Calculated properties

Calculations on Rb2ZnGeTe4 (I-42m, No. 121) with PBEsol yield an elastic constant C13 of 8.15 GPa, an elastic constant C33 of 52.27 GPa, an elastic constant C44 of 6.87 GPa, a Poisson's ratio (Hill average) of 0.285, a longitudinal speed of sound in a polycrystal of 2.489 km/s and a transverse speed of sound in a polycrystal of 1.364 km/s.
Calculations on ordered In0.2Ga0.4Al0.4As (I-4m2, No. 119) with PBEsol0 yield a volume of 23.3 Å³/atom.
With PET-OMat-S (machine-learned potential), we obtain for rutile SnO2 (P42/mnm) (+1.6% uniaxial strain along [110]) a lowest optical phonon at the zone centre (negative if imaginary) of -36.53 cm⁻¹.
Calculations on La6Te4SO (C2/m, No. 12) (at p = 8 GPa) with MS-PBEl yield a density of states within about 0.4 eV of the Fermi level of 0.493 states/eV per atom.
Calculations on cubic BP (-2.4% uniaxial deformation along [001]) with GFN1-xTB (tight binding) yield a volume of 11.8 Å³/atom. Experimentally, unstrained BP (F-43m) has a volume of 11.68 Å³/atom (diffraction).
Calculations on Rb3ClIBr (Imm2) with MS1 yield an energy of mixing from Rb3ClBr2 and Rb3ClI2 in the Immm structure of 5.290 meV/atom.
Calculations on Ti4C2SnP (P-6m2) with r2SCAN yield a density of states within about 0.2 eV of the Fermi level of 0.320 states/eV per atom.
Calculations on WRh (Pmma, No. 51) with PET-OMAD-S (machine-learned potential) yield a lowest optical phonon at the zone centre (negative if imaginary) of 42.75 cm⁻¹.
With HSE06, we obtain for InGa2PSb2 (Cm, No. 8) a theoretical band gap of 0.46 eV.
With SCAN, we obtain for Ta4GaC2As (P-6m2, No. 187) (keeping the Ta4SnC2As lattice) a density of states within about 0.2 eV of the Fermi level of 0.302 states/eV per atom.
Calculations on BeCdO2 (P-4m2, No. 115) with PBEsol (remark: without LO-TO splitting) yield a highest zone-center phonon frequency of 696 cm-1.
With HSE06, we obtain for CuAl (P42/mmc) (on the lattice of AgAl) a theoretical band gap of 0.00 eV. In the lab, unstrained CuAl (C2/m) shows a band gap of 0 eV (metallic, no gap).